Computed values

AlBNAs (R3m), -3% biaxial strain in the (0001) plane | HSE06+D3(BJ) | calculated smallest direct gap: 1.314 eV
lithium aluminum telluride (I-42d), cell parameters taken from LiGaTe2 | HSE06@PBE | calculated smallest direct gap: 2.971 eV
InAlP2 (P3m1), cell parameters taken from GaAlP2 | DFT-PBE | calculated smallest direct gap: 1.998 eV; vs experimental value: In0.5Al0.5P (zincblende random alloy, F-43m): smallest direct gap = 2.6 eV (film, low-temperature optical absorption)
GeSi3 (P3m1) | DFT-PBEsol | calculated smallest direct gap: 0.629 eV
zinc-blende ZnS (F-43m), +1.5% uniaxial strain along [111], other dimensions held | GW (G₀W₀@PBE) | calculated smallest direct gap: 3.280 eV; vs experimental value: unstrained ZnS (zincblende, F-43m): band gap = 3.8 eV (direct)
rock-salt KBr (Fm-3m) | PBE0@PBE | calculated smallest direct gap: 6.423 eV; vs experimental value: band gap = 7.4 eV
epsilon-FeSi (P213), at 16 GPa | PBE0 (remark: doubtful) | calculated smallest direct gap: 1.840 eV; vs experimental value: FeSi (P213) at ambient pressure: smallest direct gap = 0.08 eV (single crystal, 4.2 K, infrared reflectivity and THz spectroscopy)
B2NP (P3m1) | DFT-HSE06 | calculated smallest direct gap: 1.897 eV